| Formula | Space group | Case | lab value | Functional | Remark | Result |
|---|---|---|---|---|---|---|
| HfTi3Si2C6 | P3m1 | - | - | DD-RSH-CAM | - | calculated max. energy gap near E_F 1.445 eV; calculated occupied-unoccupied gap 1.445 eV |
| Ge3SSeTe | Cm | - | - | DFT-LDA | - | calculated max. energy gap near E_F 0.331 eV; calculated occupied-unoccupied gap 0.331 eV |
| Mg3CdZn2Se6 | Cm | neutral F interstitial, 36-atom cell | - | DFT-LDA | - | calculated max. energy gap near E_F 1.286 eV; calculated occupied-unoccupied gap 0.000 eV |
| Bi2Se3O10 | C2/c | antimony replacing selenium (SbSe) (3-fold site), 1 in 6 | - | DD-RSH-CAM | doubtful | calculated max. energy gap near E_F 2.610 eV |
| Li3AlGa2O6 | C2/m | neutral gallium antisite on the lithium site (GaLi) (site 2 of 2), 36-atom cell | - | RS-DDH | - | calculated max. energy gap near E_F 4.005 eV; calculated occupied-unoccupied gap 3.493 eV |
| Mg3V2O8 | Cmce | As substituting for O (site 1 of 3), 1 in 16 | undoped Mg3V2O8 (Cmce): optical gap = 3.85 eV (fundamental absorption boundary, optical absorption) | AM05 | - | calculated max. energy gap near E_F 0.833 eV; calculated occupied-unoccupied gap 0.000 eV |
| CdSiP2 | I-42d | copper replacing cadmium (CuCd), 1 in 8 | undoped CdSiP2 (I-42d): band gap = 2.2 eV | HSE06 hybrid DFT | - | calculated max. energy gap near E_F 1.769 eV; calculated occupied-unoccupied gap 0.000 eV |
| AgCrO3F | C2/m | phosphorus replacing oxygen (PO) (1-fold site), 1 in 12 | - | HSE06+D3(BJ) | doubtful | calculated max. energy gap near E_F 1.358 eV |
| Hf3ZrO8 | Pm | neutral zirconium vacancy (VZr), 48-atom cell | - | DD-PBE0 | - | calculated max. energy gap near E_F 2.637 eV; calculated occupied-unoccupied gap 0.448 eV; total magnetization of the cell 4 μ_B; largest on-site spin moment 0.834 μ_B |
| NbVO5 | Pnma | tantalum replacing niobium (Ta_Nb), 1 in 4 | - | r2SCANh | - | calculated max. energy gap near E_F 3.134 eV; calculated occupied-unoccupied gap 3.134 eV |
| Rb3OI | P63/mmc | neutral rubidium vacancy (VRb), 30-atom cell | - | DD-r2SCANH | doubtful | calculated max. energy gap near E_F 2.505 eV |
| In3Al3P4Sb2 | P1 | neutral indium vacancy (VIn) (next to 3 P and 1 Sb), 48-atom cell | - | HSE06 hybrid DFT | - | calculated max. energy gap near E_F 1.108 eV; calculated occupied-unoccupied gap 0.000 eV |
| SrTaNO2 | I4cm | neutral oxygen vacancy (VO), 40-atom cell | undoped SrTaNO2 (I4/mcm): band gap = 2.1 eV | DD-r2SCANH | - | calculated max. energy gap near E_F 1.604 eV; calculated occupied-unoccupied gap 1.495 eV |
| MgPb2S2Se | P3m1 | neutral lead vacancy (VPb) (next to 3 S and 3 Se), 24-atom cell | - | HSE06 hybrid DFT | - | calculated max. energy gap near E_F 1.075 eV; calculated occupied-unoccupied gap 0.568 eV |
| Bi3Sb3Se2Te7 | Cm | sulfur replacing selenium (SSe) (next to 1 Bi and 2 Sb), 1 in 6 | - | evGW0@PBEsol | - | calculated max. energy gap near E_F 0.701 eV; calculated occupied-unoccupied gap 0.701 eV |
| Mg2SiO4 | Fd-3m | - | Mg2SiO4 (forsterite, Pnma): band gap = 8.8 eV | DD-r2SCANH | - | calculated max. energy gap near E_F 9.185 eV; calculated occupied-unoccupied gap 9.185 eV |